Simulation summary

HSE06 run on SrMg2InSn (space group I4mm), (100) surface, 4.7 Å film finished: WF = 3.43 eV
PBEsol run on Li2SrCaMg2Si2N6 (space group C2) finished: density ρ = 3.285 g/cm3, mean nearest-neighbour distance = 1.943 Å, cell parameter a = 5.626 Å, b lattice parameter = 9.890 Å, cell parameter along the c axis = 6.053 Å, conventional unit cell angle β = 97.37 °
MACE-MPA-0 (machine-learned potential) run on SrSiO3 (space group Pna2_1) finished: average volume per atom = 17.6 A^3/atom; vs observed: SrSiO3 (C2/c): volume = 14.87 Å³/atom (293 K, diffraction)
SevenNet-0 (machine-learned potential) run on TaCuZn2 (space group Cmmm) finished: average volume per atom = 14.6 A^3/atom
PBEsol run on (11-20)-oriented BaHfAs2 surface (space group R-3m), 4.0 Å film finished: electron affinity = 2.98 eV
PBEsol run on Mg4IrRh3 (space group R-3m) finished: lowest zone-center optical phonon frequency (negative if imaginary) = 85.05 cm^-1
PET-OMat-S (machine-learned potential) run on Ir4Ni4Pd (space group I4/mmm) finished: average volume per atom = 13.1 A^3/atom
r2SCAN run on MnAu2 (space group Pnma), neutral He interstitial, 24-atom cell finished: maximum host-atom displacement = 0.466 Å
PET-OMAD-S (machine-learned potential) run on CaMgAl4 (space group F-43m) finished: Voigt–Reuss–Hill shear modulus = 20.94 GPa, Hill Young's modulus EH = 55.83 GPa, elastic modulus C11 = 85.30 GPa, elastic modulus C12 = 41.15 GPa, elastic modulus C44 = 20.21 GPa, Voigt-Reuss-Hill Poisson ratio ν_VRH = 0.333
r2SCAN run on r-BN (space group R3m), neutral B interstitial, 64-atom cell finished: net spin magnetic moment per cell = 1 μB, largest on-site spin moment = 0.184 μB
AM05 run on CsMgBr3 (space group P6_3/mmc) finished: computed widest DOS gap near the Fermi level EF = 4.152 eV, computed energy gap between occupied and unoccupied states = 4.152 eV
HSE06 run on CsRbHCl (space group R3m), neutral H vacancy, 28-atom cell finished: computed widest DOS gap near the Fermi level EF = 2.813 eV, computed energy gap between occupied and unoccupied states = 0.887 eV, net spin magnetic moment per cell = 1 μB, largest on-site spin moment = 0.018 μB
HSE06 run on Y2Si3Ge3 (space group C2/m) finished: heat of formation = -0.41 eV per atom
r2SCAN run on (11-20)-oriented LaAuSn surface (space group P6_3mc), 9.5 Å film finished: near-Fermi-level density of states (DOS, window half-width ≈ 0.2 eV) = 0.311 states/eV per atom
PBEsol run on (110)-oriented Al2CS surface (space group I-42d), 8.9 Å film finished: ionization energy = 5.12 eV
r2SCAN run on MgZn3Se2Te2 (space group Cm), P substituting for Te (next to 2 Mg and 2 Zn), 12.5% P finished: cell parameter a = 14.06 Å, b lattice parameter = 4.163 Å, cell parameter along the c axis = 7.225 Å, average bond length at the dopant site (4 nearest neighbors) = 2.376 Å, volume change per atom = -2.436 %
PBEsol run on Na2PbMnBr6 (space group R3) finished: largest on-site spin moment = 4.449 μB
PBEsol run on IrNi5 (space group C2/m), (100) surface, 15.0 Å film finished: total magnetic moment per atom = 0.55 Bohr magnetons per atom
PBEsol run on PtPd3Ga4 (space group R3), cobalt-on-palladium substitution, 1 in 12 finished: near-Fermi-level density of states (DOS, window half-width ≈ 0.4 eV) = 0.343 states/eV per atom
PET-MAD-S 1.6 (machine-learned potential) run on MgRhCu2 (space group P4/mmm), neutral copper antisite on the rhodium site, 32-atom cell, from the pure elements finished: E_form = 0.47 eV
N12-SX run on Mg2CdZn3Te6 (space group P1), neutral tellurium vacancy (site 6 of 6), 24-atom cell finished: computed widest DOS gap near the Fermi level EF = 2.186 eV, computed energy gap between occupied and unoccupied states = 2.186 eV
HSE06 run on Y4CNS2 (space group P2/m) finished: average volume per atom = 18.1 A^3/atom
HSE06 run on Zn5SSe3Te (space group R3m) finished: computed widest DOS gap near the Fermi level EF = 1.356 eV, computed energy gap between occupied and unoccupied states = 1.356 eV
HSE06 run on CuAu-type CuInS2, manganese-on-copper substitution, 1 in 8 (remark: doubtful: it includes the strain energy of another functional's geometry) finished: substitution energy = 0.13 eV